Simulation summary

Compound  Symmetry  Functional  Calculated Eg [eV]  measured
LuRu3Si2  P6/mmm  r2SCAN meta-GGA  0.0  -
Tl2IBr  P63/mmc  HSE06 hybrid DFT  2.5  -
diruthenium phosphide  Fm-3m  DFT (PBEsol)  0.0  -
SrSnN2  P6_3/mmc  HSE06 hybrid DFT  2.1  -
spinel Lu2CdSe4  -  r2SCAN+rVV10  1.1  -
caesium magnesium fluoride  Pm-3m  r2SCAN+rVV10  8.0  -
chalcopyrite copper indium ditelluride  -  r2SCAN meta-GGA  0.4  band gap = 1.01 eV (chalcopyrite)
cesium lead trichloride  R-3c  HSE06 hybrid DFT  2.9  -
Ni3UO6  R3  r2SCAN+U  1.8  -
VSbO4  I41/amd  HSE06 hybrid DFT  2.3  -
HfAs2Se2  P-3m1  HSE06 hybrid DFT  0.0  -
HgZn3O4  C2  HSE06 hybrid DFT  2.3  -
BaZn2S3  Pmn21  HSE06 hybrid DFT  3.2  -
sodium bismuth disulfide  P4/nmm  HSE06 hybrid DFT  1.2  NaBiS2 (alloy, Fm-3m): band gap = 1.4 eV (nanostructure, optical absorption)
Cu2CdGa2Te5  C2  HSE06 hybrid DFT  1.2  -
Ba3PI3  Pm-3m  DD-RSH-CAM with spin-orbit coupling  1.8  -
tantalum(V) iodide  Pnma  HSE06 hybrid DFT  1.7  -
Li7Mg4N5  R-3m  HSE06 hybrid DFT  0.8  -
KAlTe2  C2/c  HSE06 hybrid DFT  2.8  -
Na3AuS2  R-3c  G0W0 with spin-orbit coupling  4.3  -
Sr3Zr2O7  I4/mmm  HSE06 hybrid DFT  4.8  -
TlGeI2Cl  Cmc2_1  HSE06 hybrid DFT  2.6  -
CuSi2P3  Cmc2_1  HSE06 hybrid DFT  1.4  -
magnesium fluorotitanate  R-3  HSE06 hybrid DFT  7.0  -
β-SnSe  Cmcm  HSE06 hybrid DFT  0.5  SnSe (orthorhombic (GeS-type, Pnma)): band gap = 0.99 eV (single crystal, 20 K, x-polarised optical absorption)
LiGaH4  P2/c  r2SCAN+rVV10  3.8  -
Sn3Se2S  P2_1/m  HSE06 hybrid DFT  0.5  -
aluminium niobate  I4_1md  DD-r2SCANH with spin-orbit coupling  4.4  -
pyrite-type MgSe2  Pa-3  HSE06 hybrid DFT  2.6  -
K2ZnO2  Ibam  HSE06 hybrid DFT  3.8  -
CaSO4  Cmcm  HSE06 hybrid DFT  7.5  -
K3TeO4F  P-43m  HSE06 hybrid DFT  5.1  -